{"formula": "CoPdPt6Si2Ge2", "sg": "Pm", "case": "1 + 1 superlattice", "xc": "DFT-PBEsol", "cell volume per atom [A^3/atom]": 14}
{"formula": "Nb3Co", "sg": "Pm-3n", "xc": "DFT-HSE06", "cell volume per atom [A^3/atom]": 16}
{"formula": "LiSePS", "sg": "Pm", "xc": "DFT-PBEsol", "cell volume per atom [A^3/atom]": 18}
{"formula": "MgCdC3", "sg": "P2/m", "case": "1 + 1 superlattice", "xc": "DFT (LDA)", "cell volume per atom [A^3/atom]": 12}
{"formula": "MgCdTe₂", "sg": "#123", "case": "1/1 superlattice", "xc": "TPSS", "cell volume per atom [A^3/atom]": 28}
{"formula": "CrMnAsP", "sg": "#6", "case": "1/1 superlattice", "xc": "DFT-HSE06", "remark": "doubtful: it relaxed to a cell whose proportions differ from the given one's by over 8%", "cell volume per atom [A^3/atom]": 17}
{"formula": "NiB", "sg": "Cmcm", "measured": "volume 8.02 Å³/atom (diffraction)", "xc": "DFT (LDA)", "cell volume per atom [A^3/atom]": 8}
{"formula": "TiNbCoNiCu₂", "sg": "#156", "case": "1/1 superlattice", "xc": "DFT-r2SCAN", "cell volume per atom [A^3/atom]": 13}
{"formula": "Ba2H2O2BrCl", "sg": "P3m1", "case": "2 + 2 superlattice", "xc": "DFT-r2SCAN", "cell volume per atom [A^3/atom]": 23}
{"formula": "MnFe2Si", "sg": "Fm-3m", "measured": "volume 10.92 Å³/atom (diffraction)", "xc": "PET-OMat-S (machine-learned potential)", "cell volume per atom [A^3/atom]": 11}
{"formula": "Zn2SeS", "sg": "P3m1", "case": "2 + 2 superlattice", "xc": "SevenNet-0 (machine-learned potential)", "cell volume per atom [A^3/atom]": 22}
{"formula": "Rb2K2ZnCdPbSn", "sg": "Cm", "case": "2 + 2 superlattice", "xc": "DFT-PBEsol", "cell volume per atom [A^3/atom]": 38}
{"formula": "A-Gd₂O₃", "measured": "Gd2O3 (Ia-3): volume 15.80 Å³/atom (293 K, diffraction)", "xc": "DFT-PBEsol", "cell volume per atom [A^3/atom]": 14}
{"formula": "Ta5Ru", "sg": "C2/m", "xc": "PET-OMAD-S (machine-learned potential)", "cell volume per atom [A^3/atom]": 17}
{"formula": "VRu3", "sg": "Pm-3m", "xc": "SOGGA", "cell volume per atom [A^3/atom]": 13}
{"formula": "Mo3W3Si2", "sg": "R32", "case": "1 + 1 superlattice", "xc": "DFT-PBEsol", "cell volume per atom [A^3/atom]": 15}